Calculated properties

HSE12 predicts that Hf3V3C5N [P4/mmm] (remark: doubtful) has a volume of 10.9 Å³ per atom. PBEsol gives FeP (iron(III) phosphide) [Cmcm] a volume of 10.7 Å³ per atom. As measured, FeP (Pna21) has a volume of 11.65 Å³/atom (diffraction). PBEsol predicts that Zr2Mo [P-3m1] has a volume of 19.2 Å³ per atom. r²SCAN gives InHI [Immm] (remark: doubtful: it relaxed to a cell whose proportions differ from the given one's by over 8%) a volume of 33.9 Å³ per atom. optB88-vdW gives δ-Al3Ni2 a volume of 13.8 Å³ per atom. r2SCAN+SOC predicts that HfNbPd4 [Pmmm] has a volume of 16.3 Å³ per atom. SCAN gives CV2 [P-3m1] (+3% uniaxial strain along [0001]) a volume of 10.9 Å³ per atom. Experiment gives unstrained CV2 (Pbcn) a volume of 10.99 Å³/atom (diffraction). vdW-DF3-opt2 predicts that Na2SrOsO6 [Fm-3m] has a volume of 15.2 Å³ per atom. PBEsol gives ordered AlP0.5Sb0.5 [P3m1] (+1.5% uniaxial strain along [11-20]) a volume of 24.8 Å³ per atom. PET-OMAD-S+D3(BJ) (machine-learned potential) predicts that Ba4SbICl4 [Cm] (+1.5% uniaxial strain along [010]) has a volume of 35.8 Å³ per atom. mBEEF gives CsAlTe2 [C2/c] a volume of 44.4 Å³ per atom. PET-OMAD-S+D3(BJ) (machine-learned potential) gives ZrSe2Cl2 [P-1] a volume of 23.1 Å³ per atom. r²SCAN gives Al7As5Sb2 [R3m] a volume of 24.7 Å³ per atom. rigid-ion Morse (force field) gives rutile tin(IV) oxide [P42/mnm] (+2.4% uniaxial strain along [100]) a volume of 12.1 Å³ per atom. Experiment gives unstrained SnO2 (P42/mnm) a volume of 11.92 Å³/atom (diffraction). r²SCAN predicts that ordered Mg0.125Zn0.875O [P3m1] (+1.5% biaxial strain in the (0001) plane) has a volume of 12.0 Å³ per atom. MACE-MPA-0 (machine-learned potential) gives Zr2Ti3Ir [R-3m] a volume of 18.4 Å³ per atom. PBEsol gives Ti6Zn4AlCd [C2/m] a volume of 15.5 Å³ per atom. PBEsol gives ilmenite SnTiO3 a volume of 15.2 Å³ per atom. PET-MAD-S 1.6 (machine-learned potential) gives SrCuO2 [Cmcm] (at 5 GPa) a volume of 13.5 Å³ per atom. HSE06 gives BaAu2ZnIn [F222] a volume of 25.1 Å³ per atom. r²SCAN predicts that ordered FeAl1.5Ga0.5 [C2] (+1% biaxial strain in the (001) plane) has a volume of 12.7 Å³ per atom. PET-MAD-S 1.6 (machine-learned potential) gives MgLiN [P42/mmc] a volume of 11.5 Å³ per atom. r2SCAN+D3(BJ) gives Ti2WMoS2Se6 [Pmm2] a volume of 20.5 Å³ per atom. Stillinger-Weber (force field) predicts that Cd2SeS [P-4m2] has a volume of 26.2 Å³ per atom. LDA gives BeGeN2 [I-42d] (+0.8% biaxial strain in the (001) plane) a volume of 9.1 Å³ per atom. WC predicts that CdPb2S3 [Immm] (-1.6% biaxial strain in the (001) plane) has a volume of 23.6 Å³ per atom. PET-OMat-S (machine-learned potential) predicts that CrB-type niobium monoboride (+3% biaxial strain in the (010) plane) has a volume of 12.1 Å³ per atom. Experimentally, unstrained NbB (Cmcm) has a volume of 11.39 Å³/atom (diffraction). PBEsol predicts that ordered Si1.5Ge0.5C [Imm2] has a volume of 12.9 Å³ per atom. MS-B86bl gives CsY2TlSe4 [P-6m2] (+0.5% uniaxial strain along [0001]) a volume of 31.8 Å³ per atom. SOGGA gives WTaPd4 [P4/mmm] a volume of 14.9 Å³ per atom. r²SCAN predicts that BaHfN2 [P4/nmm] has a volume of 17.9 Å³ per atom. Stillinger-Weber (force field) gives Zn7S2Se2Te3 [R3m] a volume of 24.5 Å³ per atom.